| Compound | Symmetry | Method | Remark | Result | lab value |
|---|---|---|---|---|---|
| Mg2NbN3 | C2/c | DFT (r2SCAN) | - | computed VBM–CBM gap 0.71 eV | - |
| Ba2CrO3 | Immm | r2SCAN+U | - | volume per atom 17.4 Å3/atom | - |
| Ca3GeN | Pm-3m | r2SCAN+rVV10 | - | computed VBM–CBM gap 0.00 eV | - |
| Li2CuP | P63/mmc | r2SCAN+rVV10 | - | D_calc 3.40 g/cm3; decomposition energy ΔE_d (compound minus competing phases) -47 meV per atom; E_coh 3.35 eV per atom; N(E_F) 0.09 per eV per atom | - |
| SrBi2O6 | P-31m | r2SCAN+rVV10 | - | volume per atom 15.8 Å3/atom | volume 15.77 Å³/atom (diffraction) |
| Tl2CdCl4 | P4/mmm | hybrid DFT (HSE06) | - | computed VBM–CBM gap 3.41 eV | - |
| RbNbF6 | R-3 | DFT (r2SCAN) | - | D_calc 3.75 g/cm3; decomposition energy ΔE_d (compound minus competing phases) -53 meV per atom; E_coh 4.97 eV per atom | - |
| K2LuTe2Cl | P6_3/mmc | r2SCAN+rVV10 | - | volume per atom 32.7 Å3/atom | - |
| Pt2SeBr2 | Immm | r2SCAN+rVV10 | - | D_calc 8.22 g/cm3; decomposition energy ΔE_d (compound minus competing phases) 30 meV per atom; E_coh 3.89 eV per atom | - |
| LaPtGe | Amm2 | DFT (r2SCAN) | - | D_calc 9.74 g/cm3; decomposition energy ΔE_d (compound minus competing phases) 15 meV per atom; E_coh 5.69 eV per atom; N(E_F) 0.71 per eV per atom | - |
| CsMgFeF6 | Imma | r2SCAN+U | - | computed VBM–CBM gap 3.80 eV | - |
| Dy2OS2 | P2_1/c | DFT (r2SCAN) | 4f moments left out | total magnetic moment per atom 0.00 μB per atom | - |